{"formula": "Ni₃Cu₃Sn₂", "sg": "Pmm2, orthorhombic", "case": "Cu-site Zn (Zn_Cu) (site 2 of 2), 1 out of 12", "xc": "PBEsol", "unit cell dimension a [Å]": 4.277, "b [Å]": 5.370, "c [Å]": 4.563, "average distance from the impurity site to the 12 nearest atoms [Å]": 2.675, "change in average atomic volume [%]": 0.673}
{"formula": "NiTiO₂Br₂", "sg": "Pmm2, orthorhombic", "case": "two-dimensional (2D) nanosheet, 1-layer", "xc": "rev-vdW-DF2", "formation energy [eV atom⁻¹]": -1.7}
{"formula": "delafossite CuGaO₂", "sg": "R-3m, rhombohedral", "xc": "PBEsol+D3(BJ)-ATM", "calculated widest gap in the density of states around E_F [eV]": 1.004, "calculated ε(lowest unoccupied) − ε(highest occupied) [eV]": 1.004, "observed": "band gap = 2.55 eV (powder, optical absorption)"}
{"formula": "TaNb₂N₃", "sg": "P-6m2, hexagonal", "case": "neutral interstitial O atom (Oᵢ), +1.5% biaxial (0001) strain, 24-atom supercell, elemental reference states", "xc": "SevenNet-l3i5 (machine-learned potential)", "formation enthalpy [eV]": 1.4}
{"formula": "ordered W₀.₅Mo₀.₅O₃", "sg": "Pmc2₁, orthorhombic", "xc": "PBE", "calculated E_g (direct) [eV]": 2.326}
{"formula": "ordered In₀.₁₂₅Ga₀.₁₂₅Al₀.₇₅", "sg": "Immm, orthorhombic", "xc": "PBEsol", "mean nearest-neighbour (NN) distance of indium for a coordination number of 12 [Å]": 2.917}
{"formula": "CaPbF₄", "sg": "P2₁/m, monoclinic", "xc": "HSE06@PBE", "calculated widest gap in the density of states around E_F [eV]": 6.250, "calculated ε(lowest unoccupied) − ε(highest occupied) [eV]": 6.250}
{"formula": "Ti2CN", "sg": "I41/amd", "case": "O substituting for N, 1 in 8", "xc": "LAK", "density of states N(E) averaged over approximately E_F ± 0.4 eV [states/eV per atom]": 0.293}
{"formula": "HfGeO₄", "sg": "I4₁/a, tetragonal", "xc": "PBE0@PBE", "calculated E_g (direct) [eV]": 6.736}
{"formula": "Ni₃Cu₃Sb₂", "sg": "P-4m2, tetragonal", "case": "Sb-site Ge (Ge_Sb) (next to 8 Cu and 4 Ni), 1 out of 8", "xc": "PBEsol", "unit cell dimension a [Å]": 3.716, "c [Å]": 7.510, "average distance from the impurity site to the 12 nearest atoms [Å]": 2.577, "change in average atomic volume [%]": -1.570}
{"formula": "ordered Al₀.₅Ga₀.₅As", "sg": "P4/mmm, tetragonal", "xc": "PET-MAD-S 1.6 (machine-learned potential)", "average volume per atom [A^3/atom]": 19}
{"formula": "ZnSnCTe", "sg": "R3m, rhombohedral", "xc": "MACE-MPA-0 (machine-learned potential)", "formation energy [eV atom⁻¹]": 0.4}